DFT results

## HCoOCl (P63mc), spins parallel
DFT-LDA results
magnetic moment: 0.75 μB per atom

## TiW2TaC4 (P2/m)
DFT (r2SCAN) results
formation energy: -0.41 eV per atom

## cubic Br6 Cs2 K1 V1 (Fm-3m, cubic)
TM results
magnetic moment: 0.20 μB per atom

## TaNbRuCo3 (R3m)
DFT (PBEsol) results
lattice constant a: 4.739 Å
lattice constant c: 11.97 Å
density: 11.80 g/cm³
mean distance to the nearest neighbour: 2.512 Å
shortest distance from Nb to its first shell of neighbours: 2.785 Å
longest distance from Nb to its first shell of neighbours: 2.938 Å

## monoclinic Co1 Ge1 La2 Si1 (Cm, monoclinic), -2.4% [100] uniaxial strain
DFT (r2SCAN) results
longest distance from Ge to its first shell of neighbours: 2.569 Å

## thiourea (CH4N2S) (Pnma, orthorhombic), at a pressure of 2 GPa
r2SCAN+D3(BJ) results
remark: doubtful
hole mass (harmonic mean over directions): 1.095 m_e

## MgTiO3 (I4/m)
DFT (PBEsol) results
volume: 13.4 Å³ per atom
measured: MgTiO3 (R-3): volume = 10.25 Å³/atom (diffraction)

## trigonal Co3 Ga2 Mn1 (P-3m1, trigonal), -1.2% [1-100] uniaxial strain
MACE-MPA-0 (machine-learned potential) results
energy relative to the unstrained cell: 1.323 meV/atom
uniaxial stress, positive in tension: -3.001 GPa

## hexagonal close-packed Ru, +0.8% equibiaxial strain in (0001)
PBEsol+DMFT results
largest lasting moment of a d shell in the paramagnet: 0.087 μB
largest instantaneous moment of a d shell: 1.589 μB
mass enhancement of the quasiparticles: 1.189

## Fe6PtGe (P4/mmm)
PET-OMat-S (machine-learned potential) results
formation energy: -0.08 eV per atom

## trigonal Co2 Ge2 Ni1 Ru1 (P3m1, trigonal)
HSE03 results
density of states within about 0.2 eV of the Fermi level: 0.249 states/eV per atom
spin polarisation near the Fermi level: 33.05 %
largest spin moment on one atom: 1.576 μB

## rhombohedral Al5 As1 In2 Sb6 (R3m, rhombohedral), -1.5% equibiaxial strain in (0001)
hybrid DFT (HSE06) results
volume: 29.3 Å³ per atom

## rhombohedral Al3 Ga1 Mg2 O8 (R3m, rhombohedral), -1.2% equibiaxial strain in (10-10)
hybrid DFT (HSE06) results
calculated smallest direct gap: 5.648 eV
hole mass (harmonic mean over directions): 2.183 m_e
energy relative to the unstrained cell: 3.676 meV/atom
mean in-plane stress, positive in tension: -4.904 GPa

## Rh2Al2Sn (P-3m1), on the lattice of Rh2In2Sn
r2SCAN+SOC results
density of states within about 0.2 eV of the Fermi level: 0.457 states/eV per atom

## Au3AgIn3Bi2 (C2221)
r2SCAN+SOC results
density of states within about 0.4 eV of the Fermi level: 0.341 states/eV per atom

## Ir4Co4Si3Ge (Pm)
PET-OMat-S (machine-learned potential) results
lowest optical phonon at the zone centre (negative if imaginary): 79.92 cm⁻¹

## rhombohedral As4 Ga4 S1 Zn1 (R3m, rhombohedral)
DFT (PBEsol) results
volume: 22.1 Å³ per atom

## MgAgInTe3 (Cm)
GW (G0W0@r2SCAN) results
calculated band gap: 1.36 eV

## monoclinic Ag1 Cu3 Si2 Te8 Zn2 (C2, monoclinic), +1% equibiaxial strain in (010)
hybrid DFT (HSE06) results
calculated smallest direct gap: 0.985 eV
median energy of the optical transitions: 4.393 eV

## Mg2Cd2S2TeSe (Pm)
SOGGA11-X results
onset of strong absorption (10 per μm): 5.161 eV
reflectance at 589 nm: 12.49 %
refractive index at 589 nm: 2.093
extinction coefficient at 589 nm: 0.000
refractive index at 193 nm: 2.978
extinction coefficient at 193 nm: 0.913

## tetragonal Cd1 Fe1 Pt6 (P4/mmm, tetragonal)
DFT (PBEsol) results
density: 18.49 g/cm³
mean distance to the nearest neighbour: 2.717 Å
lattice constant a: 3.919 Å
lattice constant c: 7.826 Å
mean distance from the Cd site to its 12 nearest neighbours: 2.818 Å

## tetragonal Cr4 Ta3 (I4/mmm, tetragonal)
MACE-MPA-0 (machine-learned potential) results
elastic constant C44: 61.70 GPa
Poisson's ratio (Hill average): 0.336
longitudinal speed of sound in a polycrystal: 5.348 km/s
transverse speed of sound in a polycrystal: 2.660 km/s
elastic Debye temperature: 363.9 K

## orthorhombic Ba3 O4 Pb1 (Amm2, orthorhombic)
hybrid DFT (HSE06) results
calculated band gap: 2.73 eV

## monoclinic Hf1 S3 Se3 Zr2 (Cm, monoclinic), -0.8% equibiaxial strain in (001)
r2SCAN+D3(BJ) results
lattice constant a: 19.13 Å
lattice constant b: 3.686 Å
lattice constant c: 6.039 Å
density: 5.414 g/cm³
mean distance to the nearest neighbour: 2.582 Å
shortest distance from Zr to its first shell of neighbours: 2.553 Å